Computed values

When chalcopyrite cadmium germanium diarsenide is calculated with r²SCAN, the lowest ω_opt(Γ) (< 0 if imaginary) is 46.66 cm-1, the direction-averaged lattice contribution to the thermal conductivity at room temperature is 7.480 W/mK, the lattice thermal conductivity perpendicular to the c axis at room temperature is 7.399 W/mK, the lattice thermal conductivity in the c direction at room temperature is 7.642 W/mK and the κl,avg (300 K, no isotope scattering) is 7.573 W/mK. As measured, it has a thermal conductivity of 4 W/(m K) (polycrystal, 300 K) and a thermal conductivity of 4.18 W/(m K) (single crystal, in the basal plane).
We ran r²SCAN on magnesium metavanadate (space group #12) (+0.8% isotropic strain within the (001) plane) (remark: doubtful: this method may have relaxed the cell to another structure than the given one) and found that its mean atomic volume is 13.1 Å3/atom. In the lab, unstrained MgV2O6 (C2/m) shows a volume of 11.28 Å³/atom (diffraction).
When intermetallic Ta2Pb (space group #139) is calculated with TM, the density of states within about 0.2 eV of the Fermi energy is 0.420 states/eV per atom and the ⟨vF⟩ is 5.213 10⁵ m/s.
When cesium platinum phosphide (Cs2PtP2) (space group #63) is calculated with PET-OMAD-S (machine-learned potential), the mean atomic volume is 30.8 Å3/atom.
We ran HSE on Cs2SiS3 (space group #12) ([010] axis strained uniaxially by -2.25%) and found that its calculated band gap Eg is 4.02 eV.
We ran HSE on Sc3SbBi2 (space group #164) (constrained to the Y3SbBi2 lattice) and found that its density of states within about 0.2 eV of the Fermi energy is 0.104 states/eV per atom.
When CsRbAs2F8 (space group #5) is calculated with GGA-PBEsol, the low-frequency dielectric constant is 6.7.
When intermetallic Cu6MgAl (space group #187) is calculated with rMS-RPBEl, the mean atomic volume is 12.6 Å3/atom.
When In2Ga3P2As3 (space group Imm2) (+2% biaxial strain in the (001) plane, other dimensions held) is calculated with GGA-PBEsol (remark: without LO-TO splitting), the top zone-centre optical mode is 324 cm-1.
We ran GGA-PBEsol on BaGa2As2O7 (space group #155) and found that its calculated min. direct gap is 4.079 eV.
When magnesium zinc selenide (MgZnSe2) (space group #8) is calculated with GGA-PBEsol, the polycrystalline shear wave velocity is 2.176 km/s and the θD from the mean sound velocity is 251.4 K.
When Sr2Au3Pb (space group R-3m) is calculated with optB88-vdW, the enthalpy of formation is -0.54 eV per atom.
When intermetallic FeCo3 (space group #166) is calculated with SevenNet-l3i5 (machine-learned potential), the enthalpy of formation is 0.14 eV per atom.
We ran GGA-PBEsol on intermetallic LiRhIn2 (space group #225) and found that its mean atomic volume is 16.6 Å3/atom.
We ran HSE06+D3 on LaHBr2 (space group R3m) and found that its mean atomic volume is 26.0 Å3/atom.
When intermetallic BaLaZn4 (space group #191) is calculated with HSE12s, the density of states within about 0.2 eV of the Fermi energy is 0.836 states/eV per atom.
When Cu2STe (space group #115) (+2.4% isotropic strain within the (100) plane) is calculated with LDA, the calculated band gap Eg is 0.00 eV.
We ran EAM (force field) on intermetallic FeAu5 (space group #65) and found that its bulk elastic modulus is 178 GPa.
We ran r²SCAN on Mg5ZnS2Te4 (space group P3m1) (+1.2% biaxial strain in the (0001) plane) and found that its strain energy per atom is 2.135 meV/atom and its average in-plane stress (σxx + σyy)/2 (tensile > 0) is 0.968 GPa.
We ran r²SCAN on HfZr3V4Ge4 (space group I4mm) (remark: without LO-TO splitting) and found that its top zone-centre optical mode is 317 cm-1.
When intermetallic ReFe4 (space group #139) is calculated with TM, the mean atomic volume is 11.8 Å3/atom.
We ran rev-vdW-DF2 on tantalum carbide (TaC2) (space group #191) (constrained to the TaB2 lattice) and found that its density of states within about 0.2 eV of the Fermi energy is 0.485 states/eV per atom and its ⟨vF⟩ is 7.823 10⁵ m/s.
We ran GW (G0W0@r2SCAN) on LiScAuGa (space group F-43m) and found that its calculated band gap Eg is 0.65 eV.
We ran HISS on intermetallic YZrCu2 (space group #225) and found that its density of states within about 0.2 eV of the Fermi energy is 0.614 states/eV per atom, its spin polarization near the Fermi level is 3.84 % and its largest atomic spin magnetic moment is 0.777 μ_B.
When rubidium cadmium fluoride (Rb2CdF4) (space group #139) (-0.8% isotropic strain within the (001) plane) is calculated with r2SCAN+D3(BJ)-ATM, the mean atomic volume is 18.9 Å3/atom.
We ran MACE-MPA-0+D3(BJ) (machine-learned potential) on cesium bismuth oxide (Cs2Bi2O5) (space group #1) and found that its enthalpy of formation is -1.43 eV per atom.
We ran HSE06+D3(BJ) on platinum disulphide (space group #166) ((0001) biaxial strain, ε∥ = -3.6%, ε⊥ = 0) and found that its calculated min. direct gap is 1.680 eV.
We ran r²SCAN on Sc2ZnSnO6 (space group R3) and found that its mean atomic volume is 11.6 Å3/atom.
When 2H-niobium(IV) selenide (space group #194) (+1.5% isotropic strain within the (0001) plane) is calculated with HISS, the density of states within about 0.2 eV of the Fermi energy is 0.787 states/eV per atom.
We ran WC on zinc telluride (space group #181) and found that its lowest ω_opt(Γ) (< 0 if imaginary) is 43.79 cm-1.
When ZrMo2Se8 (space group P-3m1) is calculated with optB88-vdW (remark: doubtful: the gap is so narrow that the bands may be inverted), the hole eff. mass (directional harmonic avg.) is 0.504 m_e.
When SrPb2Bi (space group P4/mmm) is calculated with sX-LDA, the ⟨vF⟩ is 6.404 10⁵ m/s.